First-principles data

O1-NiO2 [P-3m1] | LDA (remark: without LO-TO splitting) | top optical phonon: 664 cm-1
Au2Ti [P4/nmm] | PBEsol (remark: without LO-TO splitting) | top optical phonon: 279 cm-1
BaMgPd2Zn2 [P-3m1] | PET-OMat-S (machine-learned potential) (remark: without LO-TO splitting) | top optical phonon: 222 cm-1
wulfenite (MoO4Pb), under an applied pressure of 12 GPa | r2SCAN (remark: without LO-TO splitting) | top optical phonon: 901 cm-1; vs measured: MoO4Pb (I41/a) at ambient pressure: highest zone-centre phonon = 866 cm⁻¹ (powder, Raman)
CrRh3 [P6_3/mmc] | r2SCAN (remark: without LO-TO splitting) | top optical phonon: 248 cm-1
TiNbCoSi2 [I-4m2], at 7.5 GPa | HSE06 (remark: without LO-TO splitting) | top optical phonon: 600 cm-1
Pb7Sn3 [C2/m] | r2SCAN (remark: without LO-TO splitting) | top optical phonon: 74 cm-1
CaRh3SiGe [P-6m2] | PBEsol (remark: without LO-TO splitting) | top optical phonon: 407 cm-1
AlH5Rb2 [P4/mmm] | PBEsol (remark: without LO-TO splitting) | top optical phonon: 1464 cm-1
AgTi [Pm-3m] | PBEsol (remark: without LO-TO splitting) | top optical phonon: 176 cm-1
BaP2S8Ti [P-3], +3% biaxial strain parallel to (0001) | PBEsol (remark: without LO-TO splitting) | top optical phonon: 596 cm-1
ordered Sn0.25Ge0.75 [P-4m2] | r2SCAN (remark: without LO-TO splitting) | top optical phonon: 261 cm-1
1T-Li2NiO2 | CHGNet 0.3.0 (machine-learned potential) (remark: without LO-TO splitting) | top optical phonon: 486 cm-1
CuGaLaMg [F-43m] | HSE06 (remark: without LO-TO splitting) | top optical phonon: 197 cm-1
Hf3Rh [Fm-3m], on the lattice of Nb3Rh | BEEF-vdW (remark: without LO-TO splitting) | top optical phonon: 172 cm-1
Ge2Se8SiSn [P-4] | MACE-MPA-0 (machine-learned potential) (remark: without LO-TO splitting) | top optical phonon: 377 cm-1